First-principles data

Formula, Space group, Case, Theory, Remark, Calculated energy band gap [eV], measured
ZnPb₂S₂Se, I-4m2, same cell size and shape as Cd₂ZnS₂Se, PBEsol, -, 0.0, -
ordered CdSe₀.₅Te₀.₅, R3m, +2% (0001) biaxial strain, PBE, -, 0.2, -
InBi₂SbSe₆, -, sheet, HSE06@PBE, -, 1.2, -
CuAu-ordered Ga₀.₅Al₀.₅N, -, -, PBE, -, 2.6, -
ordered AlP₀.₇₅As₀.₂₅, P-4m2, "(001) plane strained biaxially by +2.25%, remaining dimensions unchanged", GW (G0W0 from PBEsol), -, 2.1, -
K3NaCr2O8, P-3m1, -1% uniaxial strain along [0001], HSE06, -, 4.2, -
VHfSe₂Te₂, -, sheet, rVV10, -, 0.0, -
HfTa2TiSi4, Pmmm, at 15 GPa, PBE, -, 0.0, -
ordered Ge₀.₇₅Si₀.₂₅O₂, R-3, -, HSE06, -, 3.4, -
ordered Sn₀.₂₅Si₀.₇₅O₂, C2, -, rSCAN, -, 4.3, -
TiSnS4, -, "sheet, on the lattice of ZrSnS4", rev-vdW-DF2, doubtful: the gap is so narrow that the bands may be crossed or inverted, 0.1, -
CoSbS, P2₁3, -, GW (G0W0 from PBE), -, 0.9, "CoSbS (Pbca): band gap 0.69 eV (polycrystal, Arrhenius slope of the intrinsic resistivity above 700 K)"
ordered AlP₀.₅As₀.₅, R3m, +1.5% (0001) biaxial strain, PBEsol, -, 1.3, -
chalcopyrite MgSiN2, I-42d, -, revPBE, -, 3.5, "MgSiN2 (wurtzite-type superstructure, orthorhombic, Pna21): band gap 5.6 eV (powder, X-ray absorption and emission spectroscopy)"
WMoSe4, P-6m2, +3.6% biaxial strain in the (0001) plane, LDA (VWN), -, 0.5, "Mo0.5W0.5Se2 (monolayer, P63/mmc): optical gap 1.57 eV (monolayer, 300 K, photoluminescence)"
ZnIn2Se4, I-42m, on the lattice of CdIn2Se4, HSE06@PBE, -, 1.5, "ZnIn2Se4 (I-42m): band gap 1.82 eV (film, 293 K, optical absorption)"